Yb2O2S [P-3m1], P = 3 GPa / N12-SX / volume: 15.1 Å³ per atom
Mo7Ni3 [C2/m] / GGA-PBEsol / volume: 13.8 Å³ per atom
Ni5Co2Sn [I4/mmm] / SevenNet-0 (machine-learned potential) / volume: 12.0 Å³ per atom
SrMgCr2O8 [I-4m2] / LAK / volume: 13.7 Å³ per atom
γ-MoC [P-6m2], -0.75% biaxial strain in the (0001) plane / DFT-LDA / volume: 9.9 Å³ per atom
ZnTiF6 [Fm-3m], P = 12 GPa / HSE / volume: 13.4 Å³ per atom
C7H7BrN2S [P-1], P = 2 GPa / rVV10 / volume: 10.4 Å³ per atom [experimental value: C7H7BrN2S (P-1) at ambient pressure: volume = 11.90 Å³/atom (100 K, diffraction)]
CsTlCl3 [Pm-3m] / DFT-LDA / volume: 31.2 Å³ per atom
NbCu7 [Fm-3m], +0.8% biaxial strain in the (001) plane / GGA-PBEsol / volume: 12.5 Å³ per atom
KLiMnO2 [C2/m], nonmagnetic calculation / GGA-PBEsol / volume: 12.6 Å³ per atom
Se2Te [C2] / HSE06+D3 (remark: doubtful: it relaxed to a cell whose proportions differ from the given one's by over 8%) / volume: 30.7 Å³ per atom
WRu4NiAl2 [R-3m], (10-10) in-plane biaxial strain of +1.2% / HSE / volume: 13.5 Å³ per atom
cubic KMnCl3, (111) in-plane biaxial strain of -1% / MACE-MPA-0 (machine-learned potential) / volume: 25.4 Å³ per atom
Cs5AuO2Te [P4/mmm] / HSE / volume: 39.4 Å³ per atom
NbGe2 [I4/mmm], (001) in-plane biaxial strain of +1.5% / MACE-MPA-0 (machine-learned potential) / volume: 17.1 Å³ per atom
ScGeTe4 [Cmc2_1], P = 6 GPa / rev-vdW-DF2 / volume: 25.4 Å³ per atom